{"compound": "NbP", "space_group": "I41md", "method": "GGA-PBEsol", "V/N [A^3/atom]": 15.7}
{"compound": "HfGeSi2O8", "space_group": "Pmmm", "system": "+1.2% uniaxial strain along [100]", "method": "GGA-PBE", "calculated energy gap [eV]": 1.60}
{"compound": "Tl4NiF7", "space_group": "F-43m", "method": "PBE+U", "enthalpy of formation [eV/atom]": -1.93}
{"compound": "Cd3 Hg1 Te4", "space_group": "#156", "method": "HSE06@PBE", "calculated energy gap [eV]": 0.86, "experiment": "Cd0.75Hg0.25Te (alloy, F-43m): optical gap 1.15 eV (film, electrodeposited as x = 0.72, annealed at 300 C with Hg loss, optical absorption)"}
{"compound": "anatase TiO2", "space_group": "I41/amd", "system": "+1% biaxial strain in the (001) plane", "method": "r²SCAN", "strain energy per atom [meV atom⁻¹]": 2.145, "⟨σ∥⟩ (tension positive) [GPa]": 3.030}
{"compound": "Cd1 Mg1 O4 Zn2", "space_group": "#156", "system": "+1.5% biaxial strain in the (0001) plane", "method": "GGA-PBEsol", "hole effective mass mh* harmonically averaged over directions [m_0]": 0.476, "strain energy per atom [meV atom⁻¹]": 2.872, "⟨σ∥⟩ (tension positive) [GPa]": 2.372}
{"compound": "MoSSe", "space_group": "P-6m2", "system": "+2% biaxial strain in the (0001) plane", "method": "MACE-MPA-0+D3(BJ) (machine-learned potential)", "remark": "without LO-TO splitting", "highest phonon wavenumber at q = 0 (without LO–TO splitting) [1/cm]": 451, "experiment": "MoSSe (Janus 2H-type monolayer, P3m1): highest zone-centre phonon 444 cm⁻¹ (monolayer, 10 K, Raman)"}
{"compound": "Al2 Hf1 O6 Pb1", "space_group": "#123", "method": "DFT-LDA", "V/N [A^3/atom]": 9.8}
{"compound": "Al6 As2 P3 Sb1", "space_group": "#156", "method": "PET-OMAD-S (machine-learned potential)", "bulk modulus B [GPa]": 71}
{"compound": "Cl1 Hg1 P1", "space_group": "#160", "method": "PBE+D3(BJ)", "calculated density [g/cm³]": 5.414, "average nearest-neighbor distance [Å]": 2.270, "cell parameter a [Å]": 4.402, "length of lattice vector c [Å]": 14.64, "d_avg (Cl site to first-shell neighbours) [Å]": 2.127}
{"compound": "6H-SiC", "method": "GGA-PBEsol", "hole effective mass mh* harmonically averaged over directions [m_0]": 0.623, "experiment": "hole mass 1 m_e (6H, p-type, Hall measurements)"}
{"compound": "Cd1 O1", "space_group": "#136", "method": "PBE+D4", "lowest ω_opt(Γ) (< 0 if imaginary) [1/cm]": 24.84}
{"compound": "GaAl2As3", "space_group": "Imm2", "system": "+3% biaxial strain in the (001) plane", "method": "HSE06@PBE", "calculated Eg^dir [eV]": 1.688}
{"compound": "Al1 Mn3 Pt4", "space_group": "#229", "method": "r²SCAN", "remark": "not the ground state", "enthalpy of formation [eV/atom]": -0.74}
{"compound": "Au3TaSe3S", "space_group": "R3m", "method": "GGA-PBE", "remark": "without LO-TO splitting", "highest phonon wavenumber at q = 0 (without LO–TO splitting) [1/cm]": 356}
{"compound": "N4 Ti1 V2 Zr1", "space_group": "#10", "system": "-2.4% biaxial strain in the (001) plane", "method": "r²SCAN", "remark": "doubtful", "V/N [A^3/atom]": 9.5}
{"compound": "Ge1 Si1", "space_group": "#8", "method": "GGA-PBEsol", "calculated Eg^dir [eV]": 0.707}
{"compound": "ice VIII (H2O)", "system": "-1% biaxial strain in the (001) plane", "method": "PBE+D3(BJ)", "strain energy per atom [meV atom⁻¹]": 0.521, "⟨σ∥⟩ (tension positive) [GPa]": -0.599}
{"compound": "Al1 Ga1 P2", "space_group": "#115", "method": "r²SCAN", "V/N [A^3/atom]": 20.4}
{"compound": "CdHg2Se3", "space_group": "Cm", "method": "PET-OMAD-S (machine-learned potential)", "bulk modulus B [GPa]": 50}
{"compound": "Li2 O3 Te1", "space_group": "#35", "method": "PBE+D3(BJ)", "V/N [A^3/atom]": 13.7, "experiment": "Li2 O3 Te1 (C2/m): volume 27.53 Å³/atom (diffraction)"}
{"compound": "Cd1 Hg1 Te3 Zn1", "space_group": "#156", "method": "RPBE+D3", "remark": "doubtful: the gap is so narrow that the bands may be inverted", "hole effective mass mh* harmonically averaged over directions [m_0]": 0.064}
{"compound": "I6 Ti1 V1", "space_group": "#162", "system": "+1% uniaxial strain along [0001], other dimensions held", "method": "DFT-LDA", "density of electronic states g(E) within roughly 0.2 eV on either side of the Fermi level [states/eV per atom]": 0.734, "spin polarization near the Fermi level [%]": 65.62, "largest on-site spin moment [μB]": 2.014}
{"compound": "In5AlP5As", "space_group": "P3m1", "system": "+2.4% uniaxial strain along [1-100], other dimensions held", "method": "GGA-PBEsol", "strain energy per atom [meV atom⁻¹]": 5.140, "uniaxial stress (+ tensile, − compressive) [GPa]": 2.711}
{"compound": "Cd1 Cu1 O2", "space_group": "#156", "system": "+2.4% uniaxial strain along [0001]", "method": "DFT-LDA", "net magnetization [μB per atom]": 0.00}
{"compound": "Mg5 S4 Se1", "space_group": "#160", "method": "GGA-PBE", "electron effective mass m* [m_0]": 0.24}
{"compound": "Ba1 O2 Sr1", "space_group": "#166", "system": "-1.5% biaxial strain in the (0001) plane", "method": "GGA-PBE", "orientationally averaged electronic relative permittivity εr,∞": 4.102}
{"compound": "rock-salt RbCl", "space_group": "#225", "system": "+3% biaxial strain in the (001) plane", "method": "GW (G0W0@PBE)", "calculated energy gap [eV]": 7.59, "experiment": "unstrained RbCl (Fm-3m): band gap 8.3 eV"}
{"compound": "MnSiO4", "space_group": "P213", "method": "r²SCAN", "net magnetization [μB per atom]": 0.50}
{"compound": "Hf2 N5 Nb2 Zr1", "space_group": "#160", "system": "on the lattice of ZrTi2Nb2N5", "method": "r2SCAN+rVV10", "remark": "doubtful", "density of electronic states g(E) within roughly 0.2 eV on either side of the Fermi level [states/eV per atom]": 0.313}
{"compound": "CdS", "system": "sheet", "method": "vdW-DF2", "mean 2D Young's modulus [N/m]": 55.35}
{"compound": "Ge1 Si3 Ti2 W2", "space_group": "#25", "method": "GGA-PBEsol", "cell parameter a [Å]": 3.042, "b [Å]": 8.048, "length of lattice vector c [Å]": 4.784, "calculated density [g/cm³]": 8.796, "average nearest-neighbor distance [Å]": 2.605}